Computed values

| compound | symmetry | system | observed | functional | remark | result |
|---|---|---|---|---|---|---|
| Ge2Nb2O7 | C2/m | - | - | HSE06 | doubtful: two programs disagree under PBEsol | unit-cell parameter c 6.134 angstrom |
| RuSn2 | I4/mcm | -1.6% uniaxial strain along [100] | unstrained RuSn2 (I4/mcm): a = 6.389, c = 5.693 Å (diffraction) | r2SCAN | - | unit-cell parameter c 5.800 angstrom; ρ_calc 9.613 g cm⁻³; mean nearest-neighbour (NN) spacing 2.777 angstrom; shortest center-to-vertex distance in the Ru coordination polyhedron 2.777 angstrom; longest Ru bond length in the first coordination shell 2.900 angstrom; mean transverse strain ε_trans 0.471 % |